{"compound": "GaBi", "system": "thin (110)-oriented layer, t ≈ 9 Å, outermost Bi atoms replaced with As", "method": "DFT (PBEsol)", "remark": "doubtful: the gap is so narrow that the bands may be crossed or inverted", "calculated smallest valence-to-conduction band gap at the same k-point [eV]": 0.170}
{"compound": "PbSnSSe", "space_group": "R3m", "system": "(11-20) surface, 6.3 Å film", "method": "DFT (PBEsol)", "calculated smallest valence-to-conduction band gap at the same k-point [eV]": 0.642}
{"compound": "Al2GaP2As", "space_group": "P3m1", "system": "(11-20) surface, 3.9 Å film", "method": "HSE06@PBE", "calculated smallest valence-to-conduction band gap at the same k-point [eV]": 2.881}
{"compound": "CuPt-ordered Ga2PAs (11-20)", "system": "thickness t = 5.9 Å", "method": "DFT (PBEsol)", "calculated smallest valence-to-conduction band gap at the same k-point [eV]": 0.496, "observed": "GaP0.5As0.5 (alloy, F-43m): smallest direct gap = 2.04 eV (polycrystal, 1e+17 carriers per cm³, 300 K, electroreflectance)"}
{"compound": "monoclinic Ga2O3 (100)", "system": "thickness t = 17.7 Å", "method": "HSE06@PBE", "calculated smallest valence-to-conduction band gap at the same k-point [eV]": 4.207, "observed": "bulk Ga2O3 (β, C2/m): smallest direct gap = 4.9 eV (ARPES)"}
{"compound": "InGaNAs", "space_group": "P3m1", "system": "(11-20) surface, 5.6 Å film", "method": "DFT (PBE)", "calculated smallest valence-to-conduction band gap at the same k-point [eV]": 0.824}
{"compound": "PbCdTe2", "space_group": "R3m", "method": "DFT-LDA", "calculated smallest valence-to-conduction band gap at the same k-point [eV]": 0.782}
{"compound": "zinc-blende AlP (110)", "system": "thickness t = 7.8 Å", "method": "DFT (PBE)", "calculated smallest valence-to-conduction band gap at the same k-point [eV]": 1.818, "observed": "bulk AlP (cubic, F-43m): smallest direct gap = 3.6 eV (4.2 K, at Γ point)"}
{"compound": "InGaAlN3", "space_group": "Cm", "method": "HSE06@PBE", "calculated smallest valence-to-conduction band gap at the same k-point [eV]": 2.489}
{"compound": "H4NBr", "space_group": "P-43m", "method": "PBE0@PBE", "calculated smallest valence-to-conduction band gap at the same k-point [eV]": 6.231}
{"compound": "Sb2Te3", "space_group": "Pnma", "system": "2D form, N = 2 layers", "method": "revPBE+D3(BJ)", "calculated smallest valence-to-conduction band gap at the same k-point [eV]": 0.684}
{"compound": "CdHgS2", "system": "thin (11-20)-oriented layer, ≈8-Å-thick layer, film plane {110} in the underlying cubic frame, outermost S exchanged for Te", "method": "LAK", "calculated smallest valence-to-conduction band gap at the same k-point [eV]": 1.049}
{"compound": "MgPbO3 (11-20)", "space_group": "R3c", "system": "thickness t = 10.8 Å", "method": "SCAN", "calculated smallest valence-to-conduction band gap at the same k-point [eV]": 1.117}
{"compound": "rutile-type SiO2 (110)", "system": "thickness t = 8.9 Å", "method": "HSE06@PBE", "calculated smallest valence-to-conduction band gap at the same k-point [eV]": 5.581, "observed": "bulk SiO2 (P42/mnm): optical gap = 8.75 eV (single crystal, 290 K, optical absorption threshold)"}
{"compound": "AgAsO2", "space_group": "C2", "method": "r2SCAN meta-GGA", "calculated smallest valence-to-conduction band gap at the same k-point [eV]": 2.841}
{"compound": "HfS2", "space_group": "P63/mmc", "system": "sheet, 1 layer", "method": "DFT-LDA", "calculated smallest valence-to-conduction band gap at the same k-point [eV]": 1.258}